Ca₂AuGa₃ (Cm), -1.6% uniaxial strain along [001] | PBEsol | mean atomic volume: 20.4 Å³/atom
SrAl2Y (Fm-3m) | WC | mean atomic volume: 25.8 Å³/atom
Sr₂Ca₃Bi₂O₂ (P4̄m2) | optB86b-vdW | mean atomic volume: 25.9 Å³/atom
Hf2SnSiO8 (Cmm2) | r2SCAN | mean atomic volume: 11.1 Å³/atom
TiCuAl₆ (Fm3̄m) | SCAN | mean atomic volume: 15.1 Å³/atom
Na₂SrBiF (P4/mmm) | r2SCAN | mean atomic volume: 24.1 Å³/atom
B3 MgSe, +0.75% biaxial strain in the (111) plane | PBEsol | mean atomic volume: 26.4 Å³/atom
MgZn₂SSe₂ (I4̄m2) | PBEsol+D3(BJ) | mean atomic volume: 21.8 Å³/atom
AlGeS (R3̄m) | r²SCAN+D3(BJ) | mean atomic volume: 22.0 Å³/atom
MoRu₂Ni (P4/mmm) | HSE06 | mean atomic volume: 13.0 Å³/atom
BaPbW₂O₆ (Fm3̄m) | r²SCAN+rVV10 | mean atomic volume: 12.9 Å³/atom
CuSi2P3 (Imm2) | r2SCAN | mean atomic volume: 17.8 Å³/atom
VZr₂Se₂S₄ (C2/m) | r²SCAN+D3(BJ) | mean atomic volume: 22.1 Å³/atom
KLiCdS₂ (P3m1) | r2SCAN | mean atomic volume: 23.3 Å³/atom
wurtzite ZnTe (P6₃mc), +3% uniaxial strain along [0001] | MACE-MPA-0 (machine-learned potential) | mean atomic volume: 30.4 Å³/atom; vs expt.: unstrained ZnTe (P63mc): volume = 27.59 Å³/atom (diffraction)
TiPdSi₂ (Pmn2₁) | r2SCAN | mean atomic volume: 14.3 Å³/atom